{"formula": "Cs1 Fe1 S2", "sg": "Immm", "case": "-1.5% biaxial strain in the (001) plane", "xc": "SevenNet-0 (machine-learned potential)", "volume [Å³ per atom]": 29, "experimental value": "unstrained Cs1 Fe1 S2 (Immm): volume = 28.79 Å³/atom (diffraction)"}
{"formula": "Zr4HfO10", "sg": "R-3m", "xc": "DFT-PBEsol", "hole mass (harmonic mean over directions) [m_e]": 0.708}
{"formula": "NbZr2TiO8", "sg": "I-4", "xc": "WC", "energy of formation [eV per atom]": -3.2}
{"formula": "Bi2Ga2As3Br3", "case": "sheet, on the lattice of Bi2In2As3Br3", "xc": "r²SCAN+rVV10", "remark": "doubtful", "electron affinity [eV]": 5.1}
{"formula": "MnTiO2Br2", "sg": "Pmm2", "xc": "vdW-DF-cx", "remark": "doubtful: the gap is so narrow that the bands may be inverted", "mean electron mass [electron masses]": 1.01}
{"formula": "Ga1 Ni1 Pt6", "sg": "P4/mmm", "xc": "DFT-PBEsol", "remark": "doubtful", "largest spin moment on one atom [μB]": 0.464}
{"formula": "ordered Hf0.5Zr0.25Ti0.25S2", "sg": "P-42m", "xc": "mBJ", "calculated band gap [eV]": 1.2}
{"formula": "Mg14 Sb1 Sn1", "sg": "Amm2", "case": "-1.2% biaxial strain in the (001) plane", "xc": "DFT-PBEsol", "lattice constant a [Å]": 9.962, "lattice constant b [Å]": 6.713, "lattice constant c [Å]": 10.71, "density [g/cm³]": 2.693, "mean distance to the nearest neighbour [Å]": 3.092, "shortest distance from Sn to its first shell of neighbours [Å]": 3.098}
{"formula": "Al8P7As", "sg": "Cm", "xc": "DFT-PBE", "bulk modulus [GPa]": 81}
{"formula": "Ag2 O6 Sb1 Ta1", "sg": "R-3", "case": "+5.4% shear strain between [1-100] and [0001]", "xc": "DFT-PBE", "remark": "doubtful", "mean electron mass [electron masses]": 0.29}
{"formula": "ordered Sn0.25Si0.75", "sg": "P3m1", "case": "on the lattice of GeSi3", "xc": "DFT (LDA)", "elastic constant C33 [GPa]": 246.4, "elastic constant C44 [GPa]": 36.65, "Poisson's ratio (Hill average)": 0.340, "longitudinal speed of sound in a polycrystal [km/s]": 6.620, "transverse speed of sound in a polycrystal [km/s]": 3.262, "elastic Debye temperature [K]": 401.4}
{"formula": "Hf1 Nb3 Si4", "sg": "Pmmm", "case": "at 8 GPa", "xc": "PET-MAD-S 1.6 (machine-learned potential)", "volume [Å³ per atom]": 15}